Computed values

| formula | symmetry | system | theory | remark | result | experimental value |
|---|---|---|---|---|---|---|
| ordered Mg0.5Cd0.25Zn0.25O | P4mm | under biaxial strain of -1.5% in the (001) plane | B3LYP | - | theoretical energy band gap 2.22 eV | - |
| wurtzite InP | - | under biaxial strain of -0.8% in the (11-20) plane | Vashishta (force field) | - | cell volume per atom 25.6 Å^3/atom | unstrained InP (F-43m): volume 25.41 Å³/atom (diffraction) |
| ordered Mg0.5Zn0.5O | I41/amd | -0.8% uniaxial deformation along [001] | HSE06 hybrid DFT | - | theoretical energy band gap 3.78 eV | Mg0.5Zn0.5O (alloy, P63mc): band gap 4.5 eV (film) |
| ZnCaBa2O4 | Cmmm | - | r2SCAN meta-GGA | doubtful: the cell and its end members may not have kept one structure | mixing energy relative to Ca3ZnO4 and Ba3ZnO4 in the Cmmm structure 115.0 meV/atom | - |
| CoRuYB2 | I-4m2 | - | r2SCAN meta-GGA | - | cell parameter a 3.739 Å; c-axis length 9.406 Å; crystallographic density Dx 6.834 g/cc; average distance from each atom to its closest neighbor 2.240 Å; average bond length from Y to its 18 closest atoms 3.043 Å | - |
| Ca2Pd3Si | R-3m | - | SevenNet-0 (machine-learned potential) | - | formation energy -0.83 eV/atom | - |
| SrHfSb | I4/mmm | - | revTPSS | doubtful: it includes the strain energy of another functional's geometry | formation energy -0.64 eV/atom | - |
| AuCuRb2C4 | Pmmm | at 1.5 GPa | DFT (PBEsol) | without LO-TO splitting | top zone-centre optical mode 2014 cm-1 | - |
| SnAs2O6F2 | P-3m1 | - | GAM | doubtful | direction-averaged hole mass mh (harmonic mean) 2.022 mₑ | - |
| CsScCdCl6 | P312 | - | r2SCAN meta-GGA | doubtful | direction-averaged hole mass mh (harmonic mean) 6.642 mₑ | - |
| HfZr3O8 | I-42m | - | DFT-LDA | doubtful: it includes the strain energy of another functional's geometry | formation energy -3.85 eV/atom | - |
| ordered In0.5Al0.5P0.5Sb0.5 | R3m | - | LAK | - | electronic density of states near the Fermi level (within about 0.2 eV) 0.025 states/eV per atom | - |
| ordered Ba0.5Sr0.5MoO4 | Pm | under biaxial strain of -0.8% in the (100) plane | r2SCAN+SOC | - | cell volume per atom 16.3 Å^3/atom | - |
| CuPt2Pd | P4/mmm | - | r2SCAN meta-GGA | - | largest normal-mode wavenumber at the simulation cell's Brillouin-zone center 241.3 cm-1 | - |
| Hf2Zr3TiN6 | P-62m | - | TM | - | electronic density of states near the Fermi level (within about 0.4 eV) 0.303 states/eV per atom | - |
| AgCuF6 | R-3 | -1.2% biaxial strain in the (11-20) plane | TASK | - | net magnetic moment μ 0.00 μB/atom | - |
| Ni2TaAs2 | P-3m1 | - | HSE06 hybrid DFT | - | cell volume per atom 15.0 Å^3/atom | - |
| MoB3 | R-3m | - | PBEsol+DMFT | - | largest screened d-shell local moment in the paramagnetic phase 0.000 Bohr magnetons; max. instantaneous d moment 1.716 Bohr magnetons; mass enhancement m*/m 1.044 | - |
| Al7P2AsSb4 | R3m | - | vdW-DF-C09 | - | theoretical energy band gap 0.45 eV | - |
| BiInScO2 | I4mm | (001)-plane biaxial strain: +2.4%, cell clamped out of plane | DFT (PBEsol) | - | lowest optical phonon frequency at Γ (imaginary shown as negative) -29.36 cm-1 | - |
| InRb2CsBr3Cl | Pm | - | DFT (PBEsol) | - | effective mass of electrons 0.64 mₑ | - |
| CuTlTe | P4/nmm | - | MS2 | doubtful: it includes the strain energy of another functional's geometry | formation energy -0.08 eV/atom | - |
| ordered Sn0.4Ge0.2Si0.4 | R-3m | under biaxial strain of -1.6% in the (0001) plane | r2SCAN meta-GGA | - | cell volume per atom 25.6 Å^3/atom | - |
| SnCdS2 | R-3m | - | PET-OMat-S (machine-learned potential) | - | lowest optical phonon frequency at Γ (imaginary shown as negative) 31.99 cm-1 | - |